First-principles data

TiRhAu (No. 15) by HSE06 => wavenumber of the lowest-lying optical phonon at the Brillouin zone centre (negative if imaginary) 62.06 cm-1
Ti2Ta3 (R-3m) by SevenNet-0 (machine-learned potential) => E_f 0.00 eV atom⁻¹
ZrSn2Se4Te2 (P3m1), +1.5% biaxial strain in the (0001) plane by rVV10 => wavenumber of the lowest-lying optical phonon at the Brillouin zone centre (negative if imaginary) 15.36 cm-1
antiperovskite Sr₃SnO by PBEsol => atomic volume 26.5 Å3/atom
Ti2IClBr4 (Pm) by rVV10 => atomic volume 29.0 Å3/atom
Sc₆Al₂NO (No. 225) by PBEsol => atomic volume 16.5 Å3/atom
Rb₄SeTe (No. 166), (112̄0) biaxial strain, ε = -1.2% by DD-RSH-CAM => calculated Eg^dir 3.861 eV
FeAlGa (No. 43) by HSE06 => calculated bandgap 0.84 eV
MgZn₃Se₃Te (No. 38), (001) biaxial strain, ε = +1.5% by LDA => calculated Eg^dir 1.110 eV
Li₂HfZn₃ (No. 123) by r2SCAN+SOC => DOS within ~0.2 eV of EF 0.476 states/eV per atom
HfZrSnTe6 (P312) by r2SCAN+D3(BJ) => E_f -0.68 eV atom⁻¹
YNbSn (No. 129) by OFR2 => DOS within ~0.2 eV of EF 1.080 states/eV per atom
NaCl-type InAs, uniaxially strained by -1.5% along [110] by r2SCAN => ρ_calc 6.909 g/cm^3, ⟨dNN⟩ 2.831 Å, d_min(As–first shell) 2.831 Å, d_max from As to its first coordination shell 2.845 Å, avg. transverse strain εT 0.447 %; vs measured: unstrained InAs (phase not stated): density 5.67 g/cm³ (single crystal, 4 K)
Ga₂Se₂Te (No. 109), (100) biaxial strain, ε = +3% by MS1 => atomic volume 31.3 Å3/atom; vs measured: unstrained Ga2Se2Te (I41md): volume 28.26 Å³/atom (diffraction)
Pd₂In₃ (No. 164), uniaxially strained by -1.2% along [0001] by r2SCAN => ρ_calc 9.299 g/cm^3, ⟨dNN⟩ 2.735 Å, d_max from In to its first coordination shell 3.284 Å, avg. transverse strain εT 0.442 %
BaCaAs₂ (No. 187) by SG4 => wavenumber of the lowest-lying optical phonon at the Brillouin zone centre (negative if imaginary) 93.91 cm-1